First-principles data

r²SCAN predicts that monoclinic KTlAg6Se4 (Cm, monoclinic) has a mean distance from K to its 18 nearest neighbours of 3.847 Å and a mean distance from Tl to its 18 nearest neighbours of 3.831 Å.
GGA-PBE gives tetragonal Ag3ClF2 (I4/mmm, tetragonal) a highest zone-centre vibration of the computed cell of 278.7 cm⁻¹.
PET-OMat-S (machine-learned potential) predicts that the Mo_Ti defect (site 1 of 3) in monoclinic ordered Zr0.5Ti0.5N (Pm, monoclinic) (substituted fraction x = 1/6) has a substitution energy of 2.75 eV.
DFT-LDA gives an ultrathin sheet of rhombohedral Ni3TeP3Cl3 (R3, rhombohedral) (1-layer slab) a density of states within about 0.2 eV of the Fermi level of 0.560 states/eV per atom.
SCAN gives the Pb_Sn defect (site 3 of 6) in trigonal AuCuSn2 (P3m1, trigonal) (16.7% Pb-doped) a density of states within about 0.4 eV of the Fermi level of 0.313 states/eV per atom.
rSCAN predicts that the neutral Bi_Te defect in orthorhombic ScBiO2Te (Fmm2, orthorhombic) (-2% biaxial epitaxial strain on (110) (ordered-phase indexing), 25-atom simulation cell, elemental phases as reference) (remark: doubtful: it includes the strain energy of another functional's geometry) has a defect formation energy of 1.96 eV.
LAK predicts that the neutral Va_Pt defect in tetragonal Li2PtH4 (I4/mmm, tetragonal) (vs. pure elements, 28 atoms/cell) (remark: doubtful: it includes the strain energy of another functional's geometry) has a defect formation energy of 3.15 eV.
GGA-PBE gives a (100) surface slab of ScAg2 (approx. thickness 7 Å, Au instead of the outermost Ag) a mean distance to the nearest neighbour of 2.803 Å, a height between the outermost atoms of 5.155 Å and a distance from a replaced site to the nearest atom of the rest of the film of 2.776 Å.
CHGNet 0.3.0 (machine-learned potential) predicts that the (0001) surface of Tl (P63/mmc) (8.3 Å film) has a surface energy of 0.18 J/m². In experiments on Tl (phase not stated), the mean surface energy is 0.562 J/m² (545 K, in vacuum or argon).
GGA-PBE predicts that a (010) slab of MnP-type palladium monosilicide (Pnma, orthorhombic) (film thickness 6.9 Å) (remark: doubtful: it includes the strain energy of another functional's geometry) has a surface energy of 1.46 J/m².
GGA-PBEsol predicts that MgIn2HfO6 (P-3m1) has a volume of 12.6 Å³ per atom.
GGA-PBE predicts that tetragonal CaCrO4 (calcium chromate(VI)) (I4_1/amd, tetragonal) has a static permittivity of 9.0.
GGA-PBEsol gives hexagonal cadmium(II) telluride (P6_3mc, hexagonal) a lattice constant a of 4.569 Å, a lattice constant c of 7.493 Å, a density of 5.884 g/cm³, a mean distance to the nearest neighbour of 2.801 Å and a shortest distance between two atoms of 2.801 Å. As measured, it has a = 4.57, c = 7.47 Å and a density of 5.9 g/cm³ (wurtzite, 300 K).
GGA-PBEsol predicts that monoclinic TiPt3Si3Ge (Pm, monoclinic) has an energy of formation of -0.62 eV per atom.
HSE06@PBE gives the (100) surface of ZrO2 (P42/nmc) (7.2 Å film) an electron affinity of 1.71 eV. When ZrO2 (phase not stated) is measured, the electron affinity is 2.5 eV.
GGA-PBE predicts that the O_N defect (next to 4 Hf and 2 Ti) in cubic ordered Hf0.75Ti0.25N (Pm-3m, cubic) (substituted fraction x = 1/16) has a lattice constant a of 4.491 Å, a mean distance from the doped site to its 6 nearest neighbours of 2.364 Å and a change in volume per atom of 0.357 %.
HSE gives an ultrathin sheet of monoclinic HfPtS4 (P2/m, monoclinic) (2 monolayers) (remark: doubtful: the cells may differ in a second way, such as a distortion that only some of them made, so their differences needn't come from the stated change) a calculated band gap of 1.72 eV.
DFT-LDA predicts that the P_S defect (site 7 of 7) in trigonal Mo2Ta2S7Se (P3m1, trigonal) (substituted fraction x = 1/21) has a density of states within about 0.4 eV of the Fermi level of 0.356 states/eV per atom.
GGA-PBEsol gives WNbV2O8 (Pmmm) a density of states within about 0.4 eV of the Fermi level of 0.506 states/eV per atom, a spin polarisation near the Fermi level of 55.18 % and a largest spin moment on one atom of 1.395 μB.
GGA-PBE predicts that the (110) surface of Ca3BN3 (P4/mmm) (5.0 Å film) has an ionization potential of 2.44 eV.
r²SCAN predicts that a neutral O vacancy (site 3 of 4) in Mg4GeSiO8 (P3m1) (28-atom cell, from the pure elements) (remark: doubtful) has a defect formation energy of 6.62 eV.
SevenNet-0+D3(BJ) (machine-learned potential) gives the neutral Cu_i defect in monoclinic YNbO4 (yttrium orthoniobate) (P2_1, monoclinic) (vs. pure elements, 24 atoms/cell) a defect formation energy of 2.79 eV.
HSE06@PBE gives a (100) slab of tetragonal Al3PAs2 (I-4m2, tetragonal) (film thickness 5.9 Å) a calculated smallest direct gap of 1.187 eV.
MACE-MPA-0 (machine-learned potential) predicts that the N_C defect (site 8 of 8) in rhombohedral SiC4 (R3m, rhombohedral) (substituted fraction x = 1/32) has a substitution energy of -2.02 eV.